[LDA] trigonal Sc5AlN6 (P31m, #157) (remark: doubtful: it includes the strain energy of another functional's geometry): E_mix (ref. AlN and ScN, both P63mc) = 62.95 meV atom⁻¹
[GGA-PBEsol] Be2GaTi3 (P-3m1), (10-10) surface, 11.0 Å film: DOS near EF (about ±0.2 eV) = 1.055 states/eV per atom
[PBE+D3(BJ)] monoclinic ScSbTe3 (P2/m, #10), 2D sheet, 1 layer: cleavage energy = 0.41 J/m^2
[GGA-PBEsol] Cd5Zn2SSe6 (R3m), Li substituting for Cd (site 5 of 5), 20% Li (remark: doubtful): total spin magnetic moment of the cell = 0.191 μ_B, maximum local spin moment = 0.045 μ_B
[r²SCAN] cubic ReO3 (Pm-3m, #221), vanadium substitutional on rhenium, 1 in 8 (remark: doubtful): substitutional energy = -1.95 eV
[GGA-PBE] monoclinic GeSi2 (Cm, #8), neutral V(Ge) (site 4 of 4), 36-atom cell, Ge-rich: formation energy E_f = 3.20 eV
[GGA-PBEsol] Pd (110) surface, 4.2 Å film: workfunction = 4.73 eV [measured: work function = 5.13 eV ((110) face, Experiment quoted from Yagi et al.)]
[SevenNet-0 (machine-learned potential)] monoclinic Y2Hf2O7 (C2/m, #12): enthalpy of formation = -3.54 eV/atom